PET-OMat-S (machine-learned potential) run on CoCuSn2 [P-3m1, #164], -1.6% biaxial strain parallel to (11-20) finished: atomic volume = 17.8 Å3/atom
DFT (LDA) run on InTe [Fm-3m], -0.5% biaxial strain in the (001) plane finished: atomic volume = 27.9 Å3/atom [measured: unstrained InTe (Fm-3m): volume 29.22 Å³/atom (diffraction)]
PET-OMAD-S (machine-learned potential) run on Mo2SbS2 [P21/m], -3% uniaxial strain along [001] finished: atomic volume = 18.1 Å3/atom [measured: unstrained Mo2SbS2 (P21/m): volume 18.68 Å³/atom (diffraction)]
PBE+D3(BJ) run on As2Te2ClI [P3m1] finished: atomic volume = 28.5 Å3/atom
DFT (LDA) run on Sn2CSi5 [Cmm2, #35], at p = 2 GPa finished: atomic volume = 19.6 Å3/atom
DFT (PBE) run on ordered Cs0.25K0.75Cl [R-3m, #166] finished: atomic volume = 35.2 Å3/atom
PBE+U run on BaYFe4O7 [P1] finished: atomic volume = 14.4 Å3/atom
DFT (r2SCAN) run on Sr2ZrSnO6 [P4/mbm, #127] finished: atomic volume = 13.6 Å3/atom
DFT (PBEsol) run on Li4AgF5 [I4/mmm] finished: atomic volume = 10.5 Å3/atom
DFT (r2SCAN) run on δ′-NbN [P63/mmc], at 15 GPa finished: atomic volume = 10.5 Å3/atom [measured: NbN (P63/mmc) at ambient pressure: volume 10.55 Å³/atom (diffraction)]
PW91 run on Fe2Co2Pd3Ni [P2/m], -0.8% biaxial strain in the (001) plane finished: atomic volume = 12.9 Å3/atom
PET-OMat-S (machine-learned potential) run on ScAg4 [I4/m, #87], at p = 8 GPa finished: atomic volume = 16.9 Å3/atom [measured: ScAg4 (I4/m) at ambient pressure: volume 17.58 Å³/atom (diffraction)]
PET-OMat-S (machine-learned potential) run on A15 Nb3Pt [Pm-3n], +1% uniaxial strain along [110] finished: atomic volume = 17.6 Å3/atom [measured: unstrained Nb3Pt (Pm-3n): volume 17.16 Å³/atom (diffraction)]
DFT (PBE) run on spinel CdCr2S4 [Fd-3m, #227], +2.25% biaxial strain parallel to (001) finished: atomic volume = 19.9 Å3/atom [measured: unstrained CdCr2S4 (Fd-3m): volume 19.05 Å³/atom (diffraction)]
MACE-MPA-0 (machine-learned potential) run on Pb3Si5 [Pmm2], -0.5% uniaxial strain along [100] finished: atomic volume = 27.5 Å3/atom
DFT (r2SCAN) run on SnSrTa2O6 [P4/mmm, #123] finished: atomic volume = 13.2 Å3/atom